{"compound": "AlGa3PSb3(11-20) slab", "space_group": "P3m1, #156", "system": "8.4 Å film", "method": "LDA", "EA [eV]": 3.99}
{"compound": "YRu2", "space_group": "P63/mmc", "system": "(10-10) surface, 9.0 Å film", "method": "MS1", "remark": "doubtful: it includes the strain energy of another functional's geometry", "surface energy per unit area [J/m²]": 2.01}
{"compound": "Sn4PbSeTe4(100) slab", "space_group": "I4/mmm, #139", "system": "8.8 Å film", "method": "HSE06", "computed E_gap [eV]": 0.86}
{"compound": "W2C", "space_group": "P-31m, #162", "system": "Sb_W center, 1 in 18", "method": "r²SCAN", "DOS within ~0.4 eV of EF [states/eV per atom]": 0.491}
{"compound": "Mo2Ta2Se5Te3", "space_group": "P3m1, #156", "system": "neutral Ta_i center, 36-atom cell", "method": "r²SCAN+rVV10", "maximum host-atom displacement [Å]": 2.089}
{"compound": "K2PbSSe", "space_group": "P21/m", "system": "(010) surface, 4.3 Å film", "method": "PBEsol", "computed minimum direct band gap [eV]": 2.384}
{"compound": "La3CrAlS7", "space_group": "P63", "method": "r²SCAN", "lattice parameter along the a axis [Å]": 10.24, "c-axis lattice parameter [Å]": 6.060}
{"compound": "WTl2Cl4Br2(001) slab", "space_group": "C2/m, #12", "system": "11.4 Å film", "method": "rev-vdW-DF2", "computed E_gap [eV]": 0.00}
{"compound": "Au2NiMo", "space_group": "P4mm, #99", "system": "neutral Mo_Ni center, 32-atom cell", "method": "HSE06", "remark": "doubtful: the cells may differ in a second way, such as a distortion that only some of them made, so their differences needn't come from the stated change", "DOS within ~0.4 eV of EF [states/eV per atom]": 0.453}
{"compound": "Bi2ZnBa2", "space_group": "Ibam, #72", "measured": "volume = 36.96 Å³/atom (200 K, diffraction)", "method": "HSE06", "average volume per atom [Å³/atom]": 38.0}
{"compound": "Cu4NiPtCo2", "space_group": "P3m1, #156", "method": "MACE-MPA-0 (machine-learned potential)", "Hill shear modulus [GPa]": 60.79, "modulus of elasticity (Hill average) [GPa]": 162.0, "elastic constant C11 [GPa]": 282.3, "elastic constant C12 [GPa]": 156.4, "elastic constant C13 [GPa]": 81.88, "elastic constant C33 [GPa]": 261.1}
{"compound": "Y2ScIn2", "space_group": "P4/mbm", "system": "(101) surface, 7.6 Å film", "method": "HSE06", "computed E_gap [eV]": 0.00}